Computed values

Crystal & Symmetry & Case & Functional & Remark & Result & expt. \\
\hline
YSc2Rh3Ni3In3 & Imm2 & - & GGA-PBEsol & - & bulk elastic modulus 141 GPa & - \\
chalcopyrite CuBSe2 & - & under uniaxial strain of -3% in the [001] direction & CAM-B3LYP & - & calculated min. direct gap 5.090 eV & - \\
AlB5N6 & R3 & - & LDA & - & calculated bandgap energy 4.96 eV & - \\
BaPtSeO6 & P312 & - & evGW@r²SCAN & - & calculated bandgap energy 4.84 eV & - \\
Sr2CN2F2 & P-3m1 & - & PET-MAD-S 1.6 (machine-learned potential) & - & average volume per atom 16.9 Å^3/atom & - \\
MgSO4 & I41/amd & - & GGA-PBEsol & - & elastic stiffness coefficient c33 268.1 GPa; elastic stiffness coefficient c44 55.12 GPa; ν_H 0.285; longitudinal sound velocity v_l (polycrystalline) 6.990 km s⁻¹; transverse acoustic velocity v_T in polycrystalline form 3.834 km s⁻¹; θ_D from elastic constants 587.5 K & - \\
Ba2TeI2 & R-3m & - & optB88-vdW & - & elastic stiffness coefficient c13 10.54 GPa; elastic stiffness coefficient c33 17.77 GPa; elastic stiffness coefficient c44 7.23 GPa; ν_H 0.292 & - \\
In3Al2P5 & I-4m2 & under biaxial strain of +1% in the (001) plane & GGA-PBEsol & - & calculated min. direct gap 1.194 eV & In3Al2P5 (alloy, P63mc): band gap 2.23 eV (nanostructure, 300 K, photoluminescence) \\
BaPbTe2 & R-3m & - & GGA-PBEsol & - & bulk elastic modulus 38 GPa & - \\
Bi4As2Se3S & Cm & - & HSE & - & calculated bandgap energy 0.58 eV & - \\
Be2Ge2P3Bi & C2 & - & GGA-PBEsol & - & bulk elastic modulus 76 GPa & - \\
Si6GeC5 & P31m & - & B1WC & - & calculated min. direct gap 2.358 eV & - \\
InAlO3 & Pmn21 & - & HLE17 & - & CBM effective mass 0.45 m_e & - \\
NbW2Mo & Fm-3m & - & GGA-PBEsol & - & lowest optical-branch frequency at the BZ center (negative for an imaginary mode) 165.2 cm-1; mean free path of electrons at 300 K 17.01 nm & - \\
VFeCoGa & F-43m & +0.8% biaxial strain in the (001) plane & r²SCAN & doubtful & ρ 8.387 g/cc; avg. NN distance r_NN 2.474 Å; shortest Ga–neighbor distance in the first coordination shell 2.474 Å; maximum distance from Ga to its first-shell neighbors 2.474 Å; relative change in the (001) interplanar spacing -1.223 % & - \\
CsTaOBrF3 & P1 & - & vdW-DF3-opt1 & - & average volume per atom 21.7 Å^3/atom & - \\
NbAu & Pmma & on the lattice of NbPt & r²SCAN & - & electron-phonon coupling constant λ 0.360; mean free path of electrons at 300 K 6.957 nm & - \\
ScZr3Ga2 & P-4m2 & - & GGA-PBEsol & - & bulk elastic modulus 103 GPa & - \\
NaBaSb & P4/nmm & - & B3PW91 & - & calculated bandgap energy 1.50 eV & - \\
Sb4TeSe5 & Cm & - & PET-MAD-S 1.6+D3(BJ) (machine-learned potential) & - & shear modulus (VRH average) 20.94 GPa; E_VRH 52.59 GPa; ν_H 0.255; longitudinal sound velocity v_l (polycrystalline) 3.268 km s⁻¹; transverse acoustic velocity v_T in polycrystalline form 1.873 km s⁻¹; θ_D from elastic constants 203.8 K & - \\
Zr8FeNi3 & P422 & - & LAK & doubtful: it includes the strain energy of another functional's geometry & ΔE_f -0.08 eV atom⁻¹ & - \\
In4AlSb3P2 & Cm & under biaxial strain of +0.5% in the (001) plane & r²SCAN & - & lowest optical-branch frequency at the BZ center (negative for an imaginary mode) 41.13 cm-1 & - \\
Heusler Co2FeSi & - & under biaxial strain of +2.25% in the (001) plane & HSE & - & calculated bandgap energy 0.00 eV & - \\
MnCoZn4 & P4/mmm & under uniaxial strain of -2% in the [100] direction & PET-OMat-S (machine-learned potential) & without LO-TO splitting & maximum zone-center phonon frequency (no LO-TO splitting) 239 cm-1 & - \\